Simulation summary

With PW91, we obtain for BaCu<sub>2</sub>O<sub>2</sub> (barium copper oxide) (No. 139) a calculated band gap of 0.00 eV. With revPBE+D3(BJ), we obtain for sphalerite (zinc(II) sulfide) ((001) plane strained biaxially by -0.8%) a calculated band gap of 2.33 eV. Measurements on unstrained ZnS (β, F-43m) find a band gap of 3.54 eV (300 K). With r2SCAN, we obtain for SiTi<sub>3</sub>N<sub>2</sub> (No. 38) a calculated band gap of 0.00 eV. With LDA (VWN), we obtain for the Pt-Cu-Al compound Pt<sub>2</sub>CuAl (No. 123) a calculated band gap of 0.00 eV. Calculations on YAlNAs (No. 156) with HSE06 yield a calculated band gap of 2.43 eV. Calculations on GaAlN2 (R-3m) (+1.6% uniaxial strain along [0001], other dimensions held) with HSE06@PBE yield a calculated band gap of 3.40 eV. Calculations on body-centered cubic tantalum metal (8 GPa) with WC yield a calculated band gap of 0.00 eV. Experiment gives Ta (Im-3m) at ambient pressure a band gap of 0 eV (a metal, no gap). With GW (G0W0@PBEsol), we obtain for rock-salt barium selenide (No. 225) a calculated band gap of 3.16 eV. As measured, it has a band gap of 3.58 eV. Calculations on dibarium nitride (Ba<sub>2</sub>N) (No. 166) ((0001) plane strained biaxially by +3%) with r2SCAN yield a calculated band gap of 0.00 eV. When unstrained Ba2N (R-3m) is measured, the band gap is 0 eV (metallic, no gap). With HSE06@PBE, we obtain for vacancy-ordered double perovskite rubidium hexachlorostannate (No. 225) (1 GPa) a calculated band gap of 3.78 eV. In the lab, Rb2SnCl6 (Fm-3m) at ambient pressure shows an optical gap of 4.42 eV (powder, diffuse reflectance). Calculations on rock-salt CaSe (Fm-3m) (+2.25% uniaxial strain along [001], other dimensions held) with HSE06 yield a calculated band gap of 3.07 eV. Experiment gives unstrained CaSe (NaCl type, Fm-3m) a band gap of 3.85 eV (single crystal, 2 K, indirect, X conduction band to Γ valence band). Calculations on GaInN2 (P3m1) with HSE06@PBE yield a calculated band gap of 1.24 eV. Measurements on In0.5Ga0.5N (alloy, wurtzite, P63mc) find a band gap of 1.75 eV (film, 295 K, optical absorption). With HSE06, we obtain for ScInN<sub>2</sub> (scandium indium nitride) (No. 156) ((0001) plane strained biaxially by +1.2%) a calculated band gap of 2.48 eV. With PBEsol, we obtain for RbO<sub>3</sub>I (No. 160) a calculated band gap of 2.41 eV. Experimentally, RbO3I (R3m) has an optical gap of 4.0 eV (at an unstated temperature). With PBE, we obtain for InAlP2 (P3m1) (-1.5% biaxial strain in the (0001) plane) a calculated band gap of 1.36 eV. In the lab, Al0.5In0.5P (alloy, F-43m) shows a smallest direct gap of 2.61 eV (film, 6e+17 carriers per cm³, p-type cladding layer in laser structure, photoreflectance). Calculations on TlYS<sub>2</sub> (thallium yttrium sulfide) (No. 166) (lattice fixed to that of KYS<sub>2</sub>) with GLLB-SC yield a calculated band gap of 2.71 eV. Calculations on Al3P2Sb (Imm2) (on the lattice of Al3P2As) with PBEsol yield a calculated band gap of 0.33 eV. With PBEsol, we obtain for ZnO (F-43m) (-3% uniaxial strain along [111]) a calculated band gap of 0.59 eV. Measurements on unstrained ZnO (zinc blende, F-43m) find a band gap of 3.27 eV. With PBEsol, we obtain for Ti<sub>2</sub>VCN<sub>2</sub> (No. 107) a calculated band gap of 0.00 eV. With HSE03, we obtain for HfSnS4 (I-4) a calculated band gap of 2.29 eV. With GW (G0W0@PBE), we obtain for antifluorite magnesium silicide a calculated band gap of 0.56 eV. When it is measured, the band gap is 0.77 eV (extrapolated to 0 K). Calculations on the Rh-Pt-Ir compound RhPtIr<sub>2</sub> (No. 123) with PBEsol yield a calculated band gap of 0.00 eV. Calculations on B3 aluminium phosphide (+2.4% biaxial strain parallel to (001), zero out-of-plane strain) with HSE06@PBE yield a calculated band gap of 2.24 eV. Measurements on unstrained AlP (zincblende, F-43m) find a band gap of 2.45 eV (298 K, indirect). Calculations on cesium silver antimony chloride double perovskite with PBEsol yield a calculated band gap of 1.12 eV.